Crystal, Symmetry, Case, Theory, Remark, Result, experiment
NaAuBaSe₂, P2/c, -, HSE06, -, calculated band gap 2.87 eV, -
Ag₂GeS₂Te, Imm2, -, PBEsol, -, G_VRH 15.91 GPa; Young's modulus (Voigt–Reuss–Hill average) 43.76 GPa; Poisson's ratio ν_H in the Hill approximation 0.375; polycrystalline longitudinal sound velocity 3.824 km s⁻¹; S-wave velocity of the polycrystalline material 1.708 km s⁻¹; elastic Debye temperature θ_D 197.9 K, -
Sc4HfTiIr6, C2/m, -, PET-OMAD-S (machine-learned potential), -, G_VRH 51.87 GPa; Young's modulus (Voigt–Reuss–Hill average) 141.9 GPa; maximum phonon frequency at Γ (simulation cell) 283.9 1/cm; Poisson's ratio ν_H in the Hill approximation 0.367; polycrystalline longitudinal sound velocity 4.302 km s⁻¹; S-wave velocity of the polycrystalline material 1.970 km s⁻¹, -
Li₂InGaS₄, I-4, -, r²SCAN+D3(BJ)-ATM, -, conduction-band effective mass 0.35 m_e, -
D022 TaPd₃, -, -1.5% (001) biaxial strain, HSE06, -, volume 14.9 A^3/atom, unstrained TaPd3 (I4/mmm): volume 15.01 Å³/atom (diffraction)
Cd₃Cu₂ZnO₆, C2, -, vdW-DF2, doubtful: it includes the strain energy of another functional's geometry, enthalpy of formation -0.96 eV per atom, -
Ba₂CaSbBr₂Cl, P4/mmm, -, optB88-vdW, -, calculated band gap 0.90 eV, -
Si₄GeSn₃, R3m, -1% (0001) biaxial strain, r²SCAN+SOC, -, DOS near E_F (about ±0.2 eV) 0.177 states/eV per atom, -
CdGa₂S₄, P-42m, -, r2SCAN, -, ρ 3.964 g/cm3; mean NN distance 2.330 angstrom; unit cell dimension a 5.223 angstrom; cell length c 5.837 angstrom; avg. NN distance at the Ga site (4 neighbors) 2.297 angstrom, "CdGa2S4 (defect chalcopyrite, I-4): density 4.03 g/cm³"
Ni₃Sn, P6₃/mmc, -, optPBE-vdW, -, volume 13.2 A^3/atom, volume 12.89 Å³/atom (diffraction)
Lu₂O₂Te, P-3m1, -, PET-OMat-S (machine-learned potential), without LO-TO splitting, highest Γ-point phonon frequency 462 1/cm, -
zinc-blende GaAs, F-43m, +1.2% uniaxial strain along [111], r2SCAN, -, volume 22.9 A^3/atom, unstrained GaAs (F-43m): volume 22.59 Å³/atom (diffraction)
Ti₂Fe₃P₂, R3m, -, HSE06, -, minimum optical phonon frequency ω_min at the Γ point (imaginary modes negative) 209.1 1/cm, -
TlIn3Br4, Cmmm, -, r2SCAN, -, unit cell dimension a 9.390 angstrom; lattice constant b 13.29 angstrom; cell length c 4.699 angstrom; ρ 4.920 g/cm3; mean NN distance 3.316 angstrom, -
CdBe₂STe₂, C222, -, HISS, -, calculated lowest direct bandgap 1.587 eV; hole effective mass (harmonic mean over directions) 0.305 m_e, -
Ti2Ga, P63/mmc, -, LDA, -, volume 15.1 A^3/atom, volume 16.15 Å³/atom (diffraction)